AsSb [No. 36] by rev-vdW-DF2 -> average volume per atom 26.7 Å3/atom; vs expt.: AsSb (R-3m): volume 25.35 Å³/atom (diffraction)